formula, space group, system, theory, remark, result, experiment
MgIrLiZn, F222, -, DFT (r2SCAN), doubtful: the cell and its end members may not have kept one structure, MgIrZn2–MgIrLi2 mixing energy (I4/mmm endmembers as reference) -50.74 meV atom⁻¹, -
L12 NbAl3, -, -, DFT (r2SCAN), -, a 3.970 angstrom; ρ_calc 4.615 g/cc; average nearest-neighbor distance 2.807 angstrom; mean nearest-neighbour (NN) distance of niobium for a coordination number of 12 2.807 angstrom, NbAl3 (I4/mmm): density = 4.54 g/cm³
NiSe, R-3m, "sheet, 4 layers", r²SCAN+D3(BJ), -, DOS within ~0.2 eV of E_F 0.735 states/eV per atom, -
Au3 Mn1, -, "thin film exposing the (0001) face, film thickness ~9 Å", DFT (PBEsol), not the ground state, work function φ 4.90 eV, -
Cr1 Fe1 Pd6, "P4/mmm, no. 123", -, MACE-MPA-0 (machine-learned potential), -, incompressibility 163 GPa, -
chalcopyrite MgSiP2, I-42d, -, B3LYP, -, average volume per atom 21.3 Å^3/atom, volume = 20.65 Å³/atom (diffraction)
Hf1 Po1, "Fm-3m, no. 225", -, r²SCAN+SOC, -, DOS within ~0.2 eV of E_F 1.024 states/eV per atom; average electron speed at the Fermi level 4.842 10⁵ m/s, -
epsilon-InSe, "P-6m2, no. 187", "two-dimensional structure, 3-layer slab", r²SCAN+D3(BJ), -, energy of cleavage 0.25 J m-2, -
Mo2 Ti1 V5, "I4/mmm, no. 139", -, HISS, -, average volume per atom 14.0 Å^3/atom, -
Ga1 In7 P7 Sb1, "Cm, no. 8", "neutral V_P (site 4 of 7), pure-element reservoirs, 32-atom supercell", r²SCAN+rVV10, doubtful, ΔE_f 2.39 eV, -
HfFe4Pd, F-43m, "neutral Hf-on-Pd antisite, 24-atom cell, from the pure elements", hybrid DFT (HSE06), doubtful: it includes the strain energy of another functional's geometry, ΔE_f 0.45 eV, -
Sr2AgCuBiAs, Cm, -, DFT (r2SCAN), -, ρ_calc 6.607 g/cc; average nearest-neighbor distance 2.817 angstrom; a 19.07 angstrom; lattice parameter b 4.582 angstrom; c-axis length 7.985 angstrom; lattice angle β of the conventional cell 114.7 degrees, -
Rh3 Ta1, -, "thin film exposing the (0001) face, film thickness ~11 Å", HSE12s, -, computed bandgap energy 0.00 eV, -
Au4 La1 Ni4 Y5, "P1, no. 1", -, MACE-MPA-0 (machine-learned potential), -, S-wave velocity of the polycrystalline material 1.714 km/s; elastic-constant Debye temperature T_D 204.9 K, -
Co2Pt3Ni4, C2/m, -, EAM (force field), -, incompressibility 203 GPa, -
Nb2MoCo, P4/mmm, "(110) surface, 6.7 Å film", DFT (PBEsol), -, specific surface energy 2.56 J m-2, -
Au5 In2, "C2/c, no. 15", "(001) facet, film 11.3 angstroms in thickness", HISS, -, DOS within ~0.2 eV of E_F 0.254 states/eV per atom, -
Co1 Rh1, "I41/amd, no. 141", "(110) facet, film 6.4 angstroms in thickness", hybrid DFT (HSE06), -, computed bandgap energy 0.00 eV, -
Ti2CuAl, P21/m, "(001) surface, 22.5 Å film", WC, doubtful: it includes the strain energy of another functional's geometry, specific surface energy 2.54 J m-2, -
Sb2 Se2 Te1, "R3m, no. 160", "Ge_Sb (next to 6 Se), 1-in-14 replacement", r²SCAN+D3(BJ), -, energy of substitution 0.52 eV, -
C9 Mg2 Nb16, "C2/m, no. 12", middle impurity pair, hybrid DFT (HSE06), -, DOS within ~0.4 eV of E_F 0.373 states/eV per atom, -
Ca3PdAg2, P4/mmm, -, LAK, -, DOS within ~0.4 eV of E_F 0.537 states/eV per atom, -
Ca1 Ge2 Rh2, "I4/mmm, no. 139", -, DFT (r2SCAN), -, ΔH_f -0.87 eV/atom, -
Al3 La1 Si1, "I4mm, no. 107", "Ga_Al (5-fold site), 1-in-15 replacement", vdW-DF3-opt2, doubtful: it includes the strain energy of another functional's geometry, energy of substitution -0.33 eV, -
Ni4Al, I4/m, -, MVS, -, DOS within ~0.2 eV of E_F 1.289 states/eV per atom, -
double perovskite Sr2AlTaO6, Fm-3m, "In substituting for Sr, 25% In", hybrid DFT (HSE06), -, computed HOMO-LUMO energy gap ΔE_HL 0.000 eV, -
Cu2SnS3, Cc, "Ni substituting for Cu (site 2 of 2), 1 in 12", r²SCAN0, -, computed widest gap in the density of states around E_F 1.624 eV; computed HOMO-LUMO energy gap ΔE_HL 1.624 eV; total magnetic moment per cell 1 Bohr magnetons; maximum atom-resolved spin moment 0.978 Bohr magnetons, -
Sc1 Te1, "Cmcm, no. 63", -, DFT (r2SCAN), -, average volume per atom 25.5 Å^3/atom, "Sc1 Te1 (P63/mmc): volume = 24.71 Å³/atom (293 K, diffraction)"
Al1 Cl6 Fr2 K1, "Fm-3m, no. 225", "(110) facet, film 11.2 angstroms in thickness", DFT (PBEsol), -, electron affinity (EA) 2.31 eV, -
Pt1 Se3 Ta1 Te1, "Cm, no. 8", "two-dimensional structure, 2-layer slab", DFT (LDA), doubtful, work function φ 4.59 eV, -
Hf1 Pd2 Pt1, "P4/mmm, no. 123", -, DFT (PBEsol), -, incompressibility 222 GPa, -
spinel ZnCo2O4, -, "neutral V_Zn, 28 atoms per supercell", DFT (r2SCAN), -, average displacement of first-nearest-neighbor atoms away from the defect site 0.074 angstrom; greatest distance moved by any host atom 0.074 angstrom, -